Simulation summary

Formula, Symmetry, System, Functional, Remark, Result, expt.
Ni6SiSb, No. 123, "Bi(Si) defect, 1 in 4", rMS-RPBEl, -, electronic DOS in a window of about ±0.4 eV centered on the Fermi energy 0.701 states/eV per atom, -
Zr3Nb2CN4, No. 8, -, MS-B86bl, -, electronic DOS in a window of about ±0.4 eV centered on the Fermi energy 0.344 states/eV per atom, -
HgZn3SSe3, Cm, "(010) surface, 6.0 Å film", PET-MAD-S 1.6 (machine-learned potential), -, surface energy per unit area 0.41 J/m^2, -
ordered In0.5Ga0.5As0.25Sb0.75, No. 6, "As(i)^{0} defect, 32-atom cell, from the pure elements", MS1, doubtful: it includes the strain energy of another functional's geometry, E_form 1.39 eV, -
Ni, No. 225, -, PET-OMat-S (machine-learned potential), -, average volume per atom 10.8 A^3/atom, "volume = 10.94 Å³/atom (293 K, diffraction)"
SrCaZnP2, No. 36, "(100)-oriented surface, 8.2 Å film", rev-vdW-DF2, -, theoretical minimum direct energy gap 0.700 eV, -
TaWReS6, No. 8, -, SevenNet-0+D3(BJ) (machine-learned potential), -, isotropic shear modulus μ (Hill approximation) 21.23 GPa; E_Hill 57.24 GPa; ν (Hill average) 0.348, -
TiPdNiGa, No. 216, "(110)-oriented surface, 4.2 Å film", vdW-DF-cx, -, electronic DOS in a window of about ±0.2 eV centered on the Fermi energy 1.042 states/eV per atom, -
BaMnNiP2, I-4m2, "Cr substituting for Mn, 1 in 5", SOGGA, doubtful: it includes the strain energy of another functional's geometry, ΔE_sub 0.23 eV, -
Ta3W3SiGe2, No. 174, -, PBEsol, -, "electronic DOS in a window of about ±0.4 eV centered on the Fermi energy 0.392 states/eV per atom; E_mix (ref. TaWSi and TaWGe, both P-62m) 19.30 meV per atom", -
ordered Sb2S1.5Se1.5, No. 26, -, r2SCAN+D3(BJ), -, average volume per atom 25.7 A^3/atom, -
Mg3Y3PdCuGa, No. 174, -, r2SCAN+SOC, doubtful: it includes the strain energy of another functional's geometry, formation energy from the elements -0.50 eV/atom, -
CaPdO3, P6322, "neutral Ca interstitial, 30-atom cell", r2SCAN+SOC, -, total magnetic moment per cell 1.997 μ_B; maximum spin magnetic moment on a single atom 0.392 μ_B; largest absolute orbital contribution to an atom's magnetic moment 0.030 μ_B, -
TaCo3, No. 194, "(0001)-oriented surface, 8.2 Å film", PET-OMat-S (machine-learned potential), -, surface energy per unit area 2.36 J/m^2, -
Mn2Fe3Co2, -, "slab cut parallel to the (110) plane, about 11 Å thick (on the ordered crystal's own axes), with Ni for the outermost Co", r2SCAN, -, magnetic moment 2.63 Bohr magnetons per atom, -
face-centered cubic Ir, -, "Co(Ir) defect, 3.7% Co", PBEsol, -, a-axis lattice constant 3.819 Å; average of the 12 shortest interatomic distances from the doping site 2.684 Å; volumetric strain based on volume per atom -0.873 %, -